Simulation summary

With r2SCAN meta-GGA, we obtain for Gd2GeMoO8 (I-4, tetragonal) a minimum Ge–O interatomic distance of 1.78 Å, a minimum Mo–O interatomic distance of 1.78 Å and a minimum Gd–O interatomic distance of 2.37 Å.

With r2SCAN+rVV10, we obtain for HgAg2SeCl2 (Cmc2_1, orthorhombic) a minimum Hg–Se interatomic distance of 2.49 Å and a minimum Ag–Cl interatomic distance of 2.57 Å.

With r2SCAN+rVV10, we obtain for GaCrTe3 (Pnma) a hole effective mass along b of 0.75 m0, a hole effective mass along the a axis of 1.0 m0 and a hole mass parallel to the c-axis of 1.2 m0.

Calculations on LaYMgIn (F-43m) with r2SCAN meta-GGA yield a plasma energy of 2.55 eV, a r.m.s. Fermi speed of 3.13 ×10⁵ m/s and a resistivity–mean free path product (ρλ) of 25.4 ×10⁻¹⁶ Ω m².

Calculations on CuV3P6O24 (R3, rhombohedral) with r2SCAN meta-GGA yield an elastic constant C11 of 139 GPa, an elastic constant C12 of 14.6 GPa, an elastic constant C13 of 45.7 GPa, an elastic constant C33 of 95.9 GPa, an elastic constant C44 of 46.3 GPa and an elastic constant C14 of -5.5 GPa.

Calculations on PtK2TeSe (Imm2, orthorhombic) with HSE06 hybrid DFT yield a calculated minimum direct band gap of 2.38 eV, a calculated fundamental gap including spin–orbit effects of 1.74 eV and a calculated min. direct gap (incl. SOC) of 2.20 eV.

Calculations on ZrSeCl (Pmmn, orthorhombic) with r2SCAN+rVV10 yield an ε′(633 nm) of 3.8 and an imaginary permittivity ε″ at 633 nm of 0.71.

With r2SCAN meta-GGA, we obtain for YbKS2 (R-3m, rhombohedral) a N(E_F) of 0.48 per eV per atom.

Calculations on ReMg4N5 (I4, tetragonal) with r2SCAN meta-GGA yield a distance to the convex hull of 52 meV/atom, an E_coh of 4.61 eV per atom, a theoretical density of 5.74 g cm⁻³ and an energy of formation including the spin-orbit interaction of -0.774 eV per atom.

With r2SCAN+rVV10, we obtain for Ba2GeTe4 (Ama2, orthorhombic) a 5p orbital population per Ba atom (occupied states) of 6.0, a barium 5p band centre (filled states only, valence band top at zero) of -12.93 eV, a 4s orbital population per Ge atom (occupied states) of 1.4, a germanium 4s band centre (filled states only, valence band top at zero) of -8.82 eV, a 4p orbital population per Ge atom (occupied states) of 2.5 and a 5s orbital population per Te atom (occupied states) of 1.8.

With r2SCAN meta-GGA, we obtain for Ga2Y5 (C2/c, monoclinic) (remark: metallic, and in good metals electrons carry most of the heat) a B/G of 1.78, a longitudinal speed of sound of 4.39 km s⁻¹, a transverse speed of sound of 2.49 km s⁻¹, a Debye-averaged speed of sound of 2.77 km s⁻¹, a Debye temperature θ_D of 270 K and a minimum lattice thermal conductivity κ_min of 0.56 W m⁻¹ K⁻¹.

With r2SCAN meta-GGA, we obtain for PuPaCdO6 (P4_2nm, tetragonal) an E_f of -2.93 eV per atom.

Measurements on KBr (Fm-3m) find a formation enthalpy of -392.1 kJ/mol (298 K, thermochemical tables). With r2SCAN+rVV10, we obtain for KBr (Pm-3m) an E_f of -1.95 eV per atom.

With r2SCAN meta-GGA, we obtain for SnIn3Pd4 (Im-3m, cubic) a bare intraband plasma frequency ħω_p of 6.59 eV, a lowest plasmon energy of 11.57 eV, a −Re(ε)/Im(ε) at a wavelength of 633 nm of 0.71, an absorptance averaged over the solar spectrum in the opaque limit of 31 %, a daylight transmittance of a 10 nm film of 36 % and an average interband ε₂ between 800 and 2500 nm of 22.

Calculations on GdCBr (C2/m, monoclinic) with r2SCAN+rVV10 yield an E_f of -1.27 eV per atom.

With HSE06 hybrid DFT, we obtain for C10H18O2 (C2, monoclinic) a calculated minimum direct band gap of 6.02 eV and a calculated fundamental gap including spin–orbit effects of 5.95 eV.

Calculations on C17H13ClCuN4O4 (P-1) with r2SCAN+rVV10 yield a 2p orbital population per N atom (occupied states) of 3.1, a nitrogen 2p band centre (filled states only, valence band top at zero) of -6.06 eV, a 1s orbital population per H atom (occupied states) of 0.7, a hydrogen 1s band centre (filled states only, valence band top at zero) of -6.33 eV, a 3p orbital population per Cl atom (occupied states) of 5.7 and a chlorine 3p band centre (filled states only, valence band top at zero) of -1.33 eV.

Calculations on Zr5Al (Cmmm) with r2SCAN meta-GGA yield a width of the hyperbolic frequency range of 0.00 eV and an average interband ε₂ between 800 and 2500 nm of 53.

With r2SCAN+rVV10, we obtain for Ca2HgSb (Amm2) a minimum Hg–Sb interatomic distance of 3.06 Å and a minimum Ca–Hg interatomic distance of 3.09 Å.

Calculations on Ca2CuRh3O8 (Cm) with r2SCAN meta-GGA yield a total magnetic moment per atom of 0.00 μB/atom.

With r2SCAN+rVV10 shifted to the HSE06 gap, we obtain for Sr3P2 (I-42d, tetragonal) a long-wavelength index of refraction of 2.84, an electronic contribution to the dielectric constant of 8.09, a real part of the complex refractive index at 589 nm of 2.93, a Δn (long-wavelength limit) of 0.087, a birefringence Δn at 589 nm of 0.101 and a direct absorption edge (α = 1 μm⁻¹) of 0.69 eV.

Calculations on LiUO2(PO4)·4H2O (P4/n, tetragonal) with r2SCAN+rVV10 yield a ⟨V_Bader⟩(Li) of 3.1 Å3, a ⟨V_Bader⟩(U) of 15.1 Å3, a ⟨V_Bader⟩(H) of 1.8 Å3, a ⟨V_Bader⟩(P) of 2.8 Å3 and a ⟨V_Bader⟩(O) of 17.7 Å3.

With r2SCAN meta-GGA, we obtain for Pd3TaMg2Sb3 (Cc, monoclinic) a hole effective mass along b of 0.54 m0, an effective mass of holes at 3° to the c-axis of 0.61 m0 and a hole effective mass at 3 degrees from the direction perpendicular to the bc plane of 0.71 m0.

With r2SCAN shifted to the HSE06 gap, we obtain for Ta2Si2O12S (Cc, monoclinic) a refractive index at 589 nm nearly parallel to a* of 1.71, a n (E ∥ b, λ = 589 nm) of 1.74 and an index of refraction at 589 nm for light polarized 8° from the c-axis of 1.75.

With r2SCAN meta-GGA, we obtain for Pt5ZrP (P4/mmm, tetragonal) a cell volume per atom of 15.9 Å^3/atom.

With r2SCAN+rVV10, we obtain for HgK2Rb2Sb2 (R-3m, rhombohedral) a ⟨V_Bader⟩(Rb) of 35.0 Å3, a ⟨V_Bader⟩(K) of 27.4 Å3, a ⟨V_Bader⟩(Hg) of 44.3 Å3 and a ⟨V_Bader⟩(Sb) of 68.0 Å3.

With r2SCAN meta-GGA, we obtain for Sn4Pt4Sc3 (Immm, orthorhombic) a bare intraband plasma frequency ħω_p of 2.63 eV, a lowest bare plasma energy over all polarisations of 1.91 eV, a lowest plasmon energy of 14.58 eV, an absorptance averaged over the solar spectrum in the opaque limit of 49 %, a daylight transmittance of a 10 nm film of 24 % and a width of the hyperbolic frequency range of 0.00 eV.

With r2SCAN+rVV10, we obtain for YCe2Rb3Se6 (C2/m, monoclinic) an electron band mass of 10.00 m0.

With HSE06 hybrid DFT, we obtain for Ac2PbBr8 (C2/m, monoclinic) a calculated electronic band gap of 3.96 eV.

With r2SCAN+rVV10, we obtain for C12H7Cl4NO2S (P-1, triclinic) an E_f of -0.17 eV per atom.

With r2SCAN+rVV10, we obtain for Bi2NiY5 (Pnma, orthorhombic) a ⟨V_Bader⟩(Y) of 19.7 Å3, a ⟨V_Bader⟩(Ni) of 34.4 Å3 and a ⟨V_Bader⟩(Bi) of 43.0 Å3.

Calculations on Zn4Mg8Y (I4/mmm, tetragonal) with r2SCAN meta-GGA yield a calculated electronic band gap of 0.00 eV.